hexagonal Rh1 Ru7 (P-6m2, #187); GFN1-xTB (tight binding); mean atomic volume: 14.1 Å³ per atom
Rh3Pt (I4/mmm); DFT (PBEsol); resistivity–mean free path product in the basal plane: 3.391 10⁻¹⁶ Ω m²; ρλ figure of merit for c-axis transport: 3.836 10⁻¹⁶ Ω m²
hexagonal CdS, +1.5% (11-20) biaxial strain, out-of-plane dimension fixed; DFT (r2SCAN); calculated Eg: 1.50 eV [measured: unstrained CdS (P63mc): band gap = 2.4 eV (bulk)]
Cd3Al2GaSb3Te3 (Cm); hybrid DFT (HSE06); calculated Eg: 1.32 eV
monoclinic Cs2 K1 La3 Se6 (C2/m, #12); DFT (PBEsol); bulk modulus: 34 GPa
LiCaYF6 (P3); hybrid DFT (HSE06) (remark: without LO-TO splitting); highest Γ-point phonon frequency: 439 cm-1
monoclinic ordered In0.25Al0.25Ga0.5Te0.25Se0.75 (Cm, #8), biaxially strained by +1.6% in the (100) plane; r2SCAN+D3(BJ); a-axis length: 16.77 Å; lattice constant b: 3.952 Å; cell length c: 6.851 Å; crystal density: 4.765 g/cm3; mean nearest-neighbor separation: 2.533 Å; shortest center-to-vertex distance in the In coordination polyhedron: 2.583 Å
tetragonal Ag1 Ca1 O4 Sb1 (I-4, #82), cell parameters taken from CaAgAsO4; hybrid DFT (HSE06); calculated Eg: 2.52 eV
Si5C4Ge (Cm); DFT (PBEsol); frequency of the lowest Γ-point optical mode (negative values denote imaginary frequencies): 130.8 cm-1
tetragonal Ca1 Li2 Se4 Si1 (I-4, #82); OFR2; effective mass of electrons: 0.71 mₑ
tetragonal Ge1 Li2 S4 Sr1 (I-42m, #121); PET-MAD-S 1.6 (machine-learned potential); ΔHf: -1.47 eV per atom
bcc V; DFT (r2SCAN); mean atomic volume: 13.3 Å³ per atom [measured: volume = 13.94 Å³/atom (diffraction)]